Calculated properties

| Formula | Symmetry | System | Method | Result | observed |
|---|---|---|---|---|---|
| Be3PdS4 | P42/mmc | - | HSE06 hybrid DFT | volume 15.4 Å3/atom | - |
| SbB4As3O16 | I-4 | - | r2SCAN+rVV10 | magnetic moment 0.00 μB per atom | - |
| LiAlS2 | Pmc21, #26 | - | r2SCAN meta-GGA | density 2.06 g/cm^3; energy of cohesion 4.23 eV/atom | - |
| RbLu2F7 | Cccm, #66 | - | r2SCAN meta-GGA | ΔEf -4.12 eV/atom | - |
| NbOF3 | Fmmm, #69 | - | r2SCAN+rVV10 | magnetic moment 0.00 μB per atom | - |
| KHgCl | Cmcm, #63 | wavelength: 633, thickness: 10 | r2SCAN meta-GGA | colour coordinate b* -5; metric chroma (C*) 7; solar absorptance of a flat surface 72 %; daylight transmittance at a film thickness of 10 nm 47 %; bandwidth of hyperbolic dispersion 0.61 eV; difference in %R between polarizations (λ = 633 nm) 22 points | - |
| AgHg2PBr2 | I-42d, #122 | - | r2SCAN+D4, averaged at 300 K | direction-averaged hole mass 1.23 mₑ | - |
| Cs2Mo3Sb3 | P-6m2 | - | r2SCAN+rVV10 | theoretical E_gap 0.00 eV | - |
| BaPdBi | P63/mmc, #194 | - | r2SCAN+rVV10 | theoretical E_gap 0.00 eV | - |
| BAsO3 | Cc | - | r2SCAN meta-GGA | ΔEf -1.88 eV/atom | - |
| BaCeN2 | P63/mmc, #194 | - | the Wannier-Mott model (on r2SCAN's masses and permittivity) | Wannier-Mott exciton radius 12.8 Å; Wannier-Mott exciton binding energy 0.059 eV | - |
| AuSb8 | P-3m1, #164 | wavelength: 633, thickness: 10 | DFT (PBEsol) | colour coordinate b* 0.00; metric chroma (C*) 0.00; solar absorptance of a flat surface 19 %; daylight transmittance at a film thickness of 10 nm 13 %; bandwidth of hyperbolic dispersion 0.00 eV; difference in %R between polarizations (λ = 633 nm) 0 points | - |
| MgNb2W2O12 | R3 | - | r2SCAN meta-GGA | magnetic moment 0.00 μB per atom | - |
| SiP | Fm-3m, #225 | - | r2SCAN meta-GGA | volume 15.2 Å3/atom | SiP (Cmc21): volume = 20.64 Å³/atom (293 K, diffraction) |
| RbOs2P2 | I4/mmm, #139 | - | r2SCAN meta-GGA | ΔEf -0.46 eV/atom | - |
| PdSe2 | Pa-3, #205 | - | r2SCAN meta-GGA | theoretical E_gap 0.00 eV | PdSe2 (distorted pyrite-type orthorhombic, Pbca): band gap = 0.4 eV |
| CaCl2 | I-42d, #122 | - | HSE06 hybrid DFT | volume 38.2 Å3/atom | CaCl2 (Pnnm): volume = 28.09 Å³/atom (diffraction) |
| HfZrS | P-6m2, #187 | - | DFT (PBEsol) | ρel-ph (T = 300 K, lowest-resistivity direction) 34.97 μΩ-cm; ρ_max/ρ_min over crystal directions 1.42; ρph(77 K) from Ziman's resistivity formula 6.75 μΩ-cm; temperature coefficient of resistivity (TCR) due to electron-phonon scattering at room temperature 0.37 % per K; Drude relaxation time at room temperature 13.2 fs; DFT-PBEsol intraband plasma frequency 2.91 eV | - |
| Mg3Pd3GeSb2 | P3m1 | - | r2SCAN meta-GGA | magnetic moment 0.00 μB per atom | - |
| LiGeCl3 | R-3 | - | r2SCAN meta-GGA | density 2.38 g/cm^3; energy relative to the most stable decomposition products 55 meV/atom; energy of cohesion 3.19 eV/atom | - |
| Tc4Fe2AlGe | R-3m | - | DFT (PBE) | magnetic moment 0.00 μB per atom | - |
| EuAg4Sb2 | R-3m | - | r2SCAN meta-GGA | magnetic moment 0.99 μB per atom | saturation moment per atom = 0.9857 μB (trigonal CaCu4P2-type, single crystal, in a saturating field, 2 K, VSM magnetisation) |
| AgTiO(AsO4) | P21/c, #14 | - | r2SCAN with independent particles and HSE06's gap, at 589 nm | birefringence Δn at 589 nm for a photon energy below the direct gap 0.192; refractive index n at 589 nm (below the direct band gap) 2.10 | - |
| CsLaO2 | P63/mmc, #194 | - | DFT (PBEsol) | ΔEf -2.63 eV/atom | - |
| YHI | R-3m, #166 | - | r2SCAN+rVV10 | density 5.17 g/cm^3; energy of cohesion 3.91 eV/atom; DOS(EF) 0.111 per eV per atom | - |
| K3Ba3AsP2 | P-62m | - | r2SCAN meta-GGA | optical dielectric constant 7.10 | - |
| URu3C | Pm-3m, #221 | - | DFT (PBEsol) | density 13.27 g/cm^3; DOS(EF) 1.58 per eV per atom | - |
| HgI2 | P-3m1, #164 | - | r2SCAN+D4 | density 6.80 g/cm^3; energy relative to the most stable decomposition products 50 meV/atom | HgI2 (α (red, tetragonal), P42/nmc): density = 6.3 g/cm³ |
| CaAl3Ge | I4mm, #107 | - | r2SCAN meta-GGA | solar absorptance of a flat surface 40 %; −ε′/ε″ (250 nm) 1.39; reflectivity at 250 nm 69 %; daylight transmittance at a film thickness of 10 nm 16 % | - |
| Zn2P2Se6 | R-3 | - | r2SCAN meta-GGA | lightest principal electron mass 0.15 mₑ; largest principal value of the conduction-band effective mass tensor 0.74 mₑ; conduction-band density of states effective mass 0.25 mₑ; energy of the next band above the CBM at the same k-point, relative to the CBM 0.77 eV; minimum CB to CB+1 separation ΔE_min around the CBM 0.69 eV; smallest principal effective mass of holes 0.50 mₑ | - |
| marcasite FeTe2 | - | - | r2SCAN meta-GGA | magnetic moment 0.00 μB per atom | - |
| MnGe3Te4 | R3m, #160 | - | r2SCAN+rVV10 | ΔEf -0.15 eV/atom | - |